crystal & space group & case & theory & result & experimental value \\
\hline
Zn2GaAl & C2/m & at 8 gigapascals & MACE-MPA-0 (machine-learned potential) & lowest optical phonon at the zone centre (negative if imaginary) 57.63 cm⁻¹ & - \\
ScIn3Ga2N6 & P3m1 & - & MACE-MPA-0+D3(BJ) (machine-learned potential) & volume 14.0 Å³ per atom & - \\
chalcopyrite CGSe & I-42d & [100] axis strained uniaxially by -0.8% & r²SCAN+D3(BJ)-ATM & volume 21.5 Å³ per atom & unstrained CuGaSe2 (I-42d): volume = 21.76 Å³/atom (293 K, diffraction) \\
Zr3GeO8 & P-43m & - & evGW0@r²SCAN & computed smallest direct gap 6.040 eV & - \\